Simulation summary

At the LAK on r²SCAN geometries level, an O atom (neighbours Ga at 1.90 Å (which has 4 O), Zn at 2.00 Å (4 O), In at 2.21 Å (5 O), In at 2.51 Å (5 O); 2.5 Å from the defect) at interstitial H (charge -1; as H on metal; nearest metals Ga at 1.6 Å, Ga at 2.0 Å, Ga at 2.8 Å, Zn at 3.3 Å and In at 3.4 Å) in low-density a-InGaZnO4 model with ρ = 4.75 g·cm⁻³ (remark: such values missed their lab check; a learned potential made the glass; usually not the lowest form at this charge) shows a ¹⁷O QCC (C_Q) of 3.10 MHz and a η_Q of 0.70.
At the transition-state theory on rev-vdW-DF2//r²SCAN+rVV10 level, pentanenitrile adsorbed on clean Ru(0001) surface (lateral cell area 1.01 nm², under 10 Pa of gas) (remark: this method missed its lab check on desorption) shows a common logarithm of the fraction of sites occupied by the intact molecule at equilibrium at 250 °C, disregarding reactions of 0.0.
According to rev-vdW-DF2, the reaction CH2CCHC* → CHCCHC* + H* on Ni(111) (remark: not checked against measurements) has an energy change of the surface reaction, each species adsorbed on its own of -0.27 eV.
At the r²SCAN on r²SCAN+rVV10 geometries level, intact adsorbed ZnCl2 on clean Cu(111) surface (adsorbed at an areal density of 1.14/nm²) (remark: at best metastable, as a reacted form is lower) shows an electron work function (EWF) with adsorbate of 5.14 eV.
At the r2SCAN meta-GGA level, interstitial H in a TiN(001)/m-ZrO2(010)/TiN(001) stack with an excess of 5.5 O per nm² (in ZrO2 (monoclinic), d = 7.6 Å from the outer electrode plane at interface 1, 9.2x10^13 cm^-2) (remark: one site in one model; only one void was searched; not checked against measurements) shows a defect formation energy for electrons exchanged with the electrode Fermi level, with respect to H2 molecules of 0.83 eV.
At the HSE06 on r²SCAN geometries level, an In atom (bonded to 6 O at 2.11 to 2.21 Å) in amorphous In-Ga oxide (In:Ga = 3:1) (defect-free, quenched sample 2) (remark: such values missed their lab check, which had only other elements; a learned potential made the glass) shows a nuclear quadrupole interaction constant C_Q(¹¹⁵In) of 78 MHz.
According to r²SCAN on HSE06 geometries, As on N's site in wurtzite AlN [P63mc] (charge +3, spin 1/2, about C1 symmetry, nucleus: Al with 3 N at 1.82 to 1.85 Å and 1 As at 2.51 Å, 2.51 Å from the atom with the most spin) (remark: the isotropic part lacks core polarization) has a ²⁷Al Fermi contact coupling A_iso of 1.06 MHz and a b(²⁷Al) = (A_∥ − A_iso)/2 of 6.00 MHz.
At the PBE0-D3(BJ)/SMD//B3LYP-D4 level, Si–N bond cleavage by aqueous HF2⁻ in the silicon nitride cluster model Si(NHSiH3)2(NH2)-NH2 (1 M etchant, 3 more waters treated explicitly, associative channel) (remark: this method missed its lab check) shows a ΔG(separated reactants → reactant complex) at 25 °C of 15.5 kJ mol⁻¹, a ΔG of TS1 for Si-F bond formation at 25 °C with respect to the separate reactants of 37.9 kJ mol⁻¹, a Gibbs free energy of the first intermediate (adduct) relative to the separated reactants at 25 °C of -18.4 kJ mol⁻¹, a Gibbs free energy change from the separated reactants to the second intermediate, an adduct, at 25 °C of -18.4 kJ mol⁻¹, a ΔG‡(TS2) with respect to the separated reactants for Si–N bond scission at 25 °C of -4.0 kJ mol⁻¹ and a product-complex free energy at 25 °C, referenced to the free reactants of -43.5 kJ mol⁻¹.
According to RPBE, interstitially dissolved N at the [001] symmetric tilt Σ5 (310) boundary in CsCl-type RuAl (1 solute atom per 0.84 nm²) (remark: not checked against measurements) has a segregation energy of the most favorable segregation site, with respect to an interstitial site in bulk RuAl (negative for binding) of -0.72 eV.
Measurements on LiCu2P2 (I4/mmm) find a = 3.887, c = 9.55 Å (diffraction). At the r2SCAN meta-GGA level, tetragonal LiCu2P2 [I4/mmm] shows a cell length a of 3.857 Å and a c-axis lattice parameter of 9.489 Å.
At the HSE06-D3(BJ)//r²SCAN+rVV10 level, the reaction Hf(NMe2)4 → Hf(NMe2)3* + NMe2* (Hf(NMe2)4 = tetrakis(dimethylamido)hafnium) at a full inhibitor layer of ethanol (bound by EtOH + OH* → C2H5O* + H2O; 3.4 per nm²), less one molecule per cell, on amorphous MoO3 with 4.1 OH per nm² (a model of molybdenum's native oxide) (1.46 nm² cell) (remark: not checked against measurements; a structure isn't fully relaxed; one patch of a glass that a learned potential made; other bonds change too) shows an energy of the adsorbed products relative to the separated reactants of -2.17 eV.
According to HSE06-D3(BJ)//r²SCAN+rVV10, the etch step Cl2(g) → Cl (on a further Si) + Cl (on the site's own Si and its neighbour Si), with the surface's Si-Si (the named bond) parted (the first reaction of Cl2 near the Si-Si dimer bond of (*Si)2(*SiH)SiCl) on Si(100)(2×1)-H, one H atop each dimer atom (1.18 nm^2 surface supercell) (remark: r2SCAN+rVV10 missed its lab check on barriers; another bond may react more easily) has an activation energy from the adsorbed state of 0.58 eV, an apparent activation barrier relative to the separated reactants of 0.28 eV, a reverse activation energy of 1.87 eV and an overall energy barrier (largest energy rise from any state to any later state) of 0.58 eV.
According to transition-state theory on optB88-vdW//r²SCAN+rVV10, tetrakis(dimethylamido)hafnium adsorbed on a full inhibitor layer of trimethoxy(propyl)silane (bound by Si(nPr)(OMe)3 + H* → SiC5H13O2* + CH4O; 1.6 per nm²) on amorphous Ta2O5 surface with an OH density of 4.7 nm⁻² (simulation cell cross-section 1.27 nm²) (remark: not checked against measurements; one patch of a glass that a learned potential made; the slab has a lower form; with estimated vibrations) has an activation energy of non-dissociative desorption at 250 °C (Arrhenius) of 1.08 eV, a 150 °C rate constant for desorption as the intact molecule, as log10(k/s⁻¹) of 6.2, a 250 °C rate constant for desorption as the intact molecule, as log10(k/s⁻¹) of 8.7 and a 350 °C rate constant for desorption as the intact molecule, as log10(k/s⁻¹) of 10.4.
At the r2SCAN meta-GGA level, an O atom (bonded to 3 In and 1 Zn; 3.05 Å from the defect) at interstitial H (charge -1; as a hydroxyl; nearest metals In at 2.4 Å, Zn at 2.5 Å, In at 2.5 Å, In at 2.8 Å and In at 2.9 Å) in amorphous In-Ga-Zn-O (In:Ga:Zn = 4:1:1) (remark: such values missed their lab check; a learned potential made the glass; metals trap two of the electrons, and in HSE06 such forms are almost never as stable as charge +1; includes a lasting rearrangement of the glass) shows a ¹⁷O QCC (C_Q) of 1.32 MHz and a η_Q of 0.46.
At the LAK on r²SCAN geometries level, an O atom (bonded to 1 In, 1 Ga and 1 Zn; 2.96 Å from the defect) at an O vacancy (charge +2; the missing O was bonded to 1 In and 2 Ga; nearest metals In at 2.2 Å, Ga at 3.0 Å, Ga at 3.0 Å, Zn at 3.1 Å and Ga at 3.4 Å) in amorphous In-Ga-Zn-O (In:Ga:Zn = 1:1:2) (remark: such values missed their lab check; a learned potential made the glass) shows a ¹⁷O QCC (C_Q) of 4.46 MHz.
At the r²SCAN+rVV10 level, the coincidence interface of Cu(001) with TiN(001) (matched at 13:9 surface cells, rotated by 33.7°, TiN strained by 1.5% and 1.5%) (remark: the same calculation in r2SCAN missed its lab check; an idealized interface) shows an adhesion work of 1.84 J/m^2 and an ideal work of separation, with no transfer of interfacial atoms between the faces of 1.98 J/m^2.
At the r²SCAN + one-dimensional multiphonon theory with HSE06 coupling level, Cd on Ga's site next to a vacancy of N in wurtzite GaN [P63mc] (net spin 1 μB at charge +1 and 0 μB at charge 0) (remark: one charge is never the lowest (negative U); such values missed their lab check badly, and real capture can be far faster) shows a direct multiphonon-emission cross section for valence-band hole capture at 300 K, q = 0 of 2.7e-18 cm².
According to GGA-PBEsol, B-doped wurtzite Ga0.75Sc0.25N with B on 12.5% of cation sites (zero stress, one Ga30Sc12B6N48 special quasirandom structure (SQS)) (remark: not checked against measurements) has a cell length a of 3.232 Å and a c-axis lattice parameter of 5.018 Å.
According to LDA on r²SCAN geometries, slip by 1/2[1-11] on the (110) plane in cubic wolfram (W) [Im-3m] (stretched by 3% perpendicular to the plane, with the work term for that constant stress included) (remark: not checked against measurements) has an unstable stacking fault energy γ_usf with relaxation only normal to the slip plane of 1535 mJ/m².
According to r²SCAN+rVV10 on rev-vdW-DF2 geometries, an ordered monolayer of the phosphonic acid C10H6F17O3P (R-PO(OH)2 → RPO3* + H2, R = 1H,1H,2H,2H-perfluorodecyl) on bare Mo(110) surface (surface density 2.86 molecules per nm², 1 in each cell) (remark: this kind of calculation missed its lab check; such changes were mostly too negative) has a ΔWF upon coating of -0.89 eV.
According to r2SCAN meta-GGA, an extra Ru atom in hydrogenated amorphous silicon, with 10% H (charge +1, mean over cells) (remark: a learned potential made the glass; a saddle is unconfirmed) has a M_tot (migration transition state) of 1 μ_B, a nearest-neighbour distance of Ru at the migration saddle point of 2.27 Å and an elastic strain energy of the glass network at the migration transition state of 1.61 eV.
At the ωB97M-V//r²SCAN+rVV10 level, the reaction O-[C3H9Si]* + HfI4 → O-HfI3* + [C3H9Si]I at a full inhibitor layer of (dimethylamino)trimethylsilane (bound by SiMe3(NMe2) + H* → SiC3H9* + C2H7N; 2.5 per nm²), less one molecule per cell, on amorphous HfO2 with 6.7 OH per nm² (1.19 nm² cell) (remark: not checked against measurements; one patch of a glass that a learned potential made) shows a ΔE_TS (vs. separated reactants) of -0.29 eV, an activation barrier from the adsorbed state of 1.56 eV, an energy of the adsorbed products relative to the separated reactants of -1.40 eV and a reaction energy from the separated reactants to the separated products of -0.80 eV.
At the PBE0-D3(BJ)/SMD//B3LYP-D4 level, the aqueous cleavage of the Si-N bond of SiH-NH at a corner of the cage Si4(NH)6, whose other corners bear H (a cluster model of silicon nitride) by acid hydrolysis with H3O⁺ (3 further explicit waters, etchant at 1 mol/L, associative path) (remark: this method missed its lab check) shows a ΔG(separated reactants → reactant complex) at 25 °C of -18.3 kJ mol⁻¹, a Gibbs free energy of the first intermediate (adduct) relative to the separated reactants at 25 °C of -25.6 kJ mol⁻¹, a G(TS2) − G(separated reactants) for Si–N bond breaking with H transfer at 25 °C of -29.5 kJ mol⁻¹ and a product-complex free energy at 25 °C, referenced to the free reactants of -121.1 kJ mol⁻¹.
According to ωB97X-D3(BJ), the product adduct of SiCl2(CH2CH2CH3) and SiCl(OSiH3)3 resulting from the gas-phase reaction between SiCl3(CH2CH2CH3) and Si(OSiH3)3 (doublet; second reactant: a molecular model of an E′ centre, which is a threefold Si with an unpaired electron; surface modeled: silica) has a S − S(separated reactants) at 298 K and 1 bar of -200.7 J/(mol K), a Hirshfeld group charge Q of the atoms originating from the first reactant of -0.03 e and a net unpaired spin population on the atoms from the first reactant of 0.90.
At the r²SCAN + T-matrix and Boltzmann transport level, a manganese interstitial defect in 4H-carborundum (4H polytype, +1 charge state, defect concentration 1×10²⁰ cm⁻³, free-carrier scattering neglected) (remark: this method missed its lab check on dopants that give free carriers; the defect's scattering is probably a little low) shows an in-plane (⊥ c) lattice thermal conductivity at 300 K of 229 W m⁻¹ K⁻¹ and a phonon thermal conductivity parallel to the c-axis at T = 300 K of 197 W m⁻¹ K⁻¹.
According to HSE06 on r²SCAN geometries, a Ga atom (neighbours O at 1.87, 1.89, 1.92, 1.95 and 1.97 Å; nearest metal Ga at 2.82 Å; 4.1 Å from the defect) at an O vacancy (charge +1; the missing O was bonded to 3 Ga; nearest metals Ga at 2.0 Å, Ga at 2.4 Å, Ga at 2.5 Å, Ga at 3.1 Å and Zn at 3.5 Å) in amorphous gallium zinc oxide with an atomic Ga:Zn ratio of 5:1 (remark: a learned potential made the glass; this form is never the stable one in HSE06) has a s-orbital spin population in the atom's PAW sphere of 0.002 electrons, a p-projected spin density integrated over the atomic PAW sphere of 0.000 electrons and a d-orbital spin population in the atom's PAW sphere of 0.001 electrons.
At the scalar-relativistic PBE0 level, the Zr + Lu system (two neutral atoms in free space) (lowest state found, referenced to the free atoms) (remark: not checked against measurements) shows a V(r = 2.4 Å) of -1.530 eV.
At the ωB97X-D3(BJ) level, gaseous TaCl4(OH)⁺ (doublet, cation of: tetrachloro(hydroxo)tantalum) shows a shortest centre–ligand Ta–Cl bond distance of 2.219 Å, a longest Ta(center)–Cl(ligand) distance of 2.453 Å, a tantalum–oxygen distance of 1.814 Å, a smallest Cl–Ta–Cl bond angle of 63 °, a ∠(Cl–Ta–Cl)_max of 123 ° and a smallest angle between Ta–Cl and Ta–O bonds at the same Ta atom of 90 °.
At the r²SCAN+rVV10 level, a free-standing ZrO2 slab (parent phase: monoclinic P21/c, orientation: (-111), cation layers: 5) (double-sided H2O adsorption, 2 per side per 44 Å² cell) (remark: not checked against measurements) shows a surface stress component parallel to the 6.76 Å lattice vector (positive = tensile) of 1.73 N/m, a surface stress perpendicular to the 6.76 Å cell edge (tensile positive) of 2.13 N/m and a shear surface stress along the 6.76 Å cell edge (absolute value) of 0.62 N/m.
According to r2SCAN meta-GGA, Ti self-diffusion along the (10-12)[1-210] symmetric tilt grain boundary in hcp Ti (remark: this method missed its lab check; the host has moments that may be an artifact) has an activation energy for diffusion along [1-210] (including any defect formation energy) of 1.85 eV.
At the ωB97X-D3(BJ) level, gaseous ZrF2(OH)2 (name: difluorodihydroxozirconium) shows a r(Zr-F) (center to ligand) of 1.918 Å, a r(Zr-O) (center to ligand) of 1.915 Å, a ∠F–Zr–F of 109 °, a F–Zr–O valence angle of 109 ° and a ∠O–Zr–O of 112 °.
According to CCSD(T)//ωB97X-D3(BJ), gas-phase negative ion formation via e⁻ + TiF3 → TiF2 + F⁻ (remark: not checked against measurements) has a minimum energy thermochemically required for the reaction at 0 K of 3.13 eV.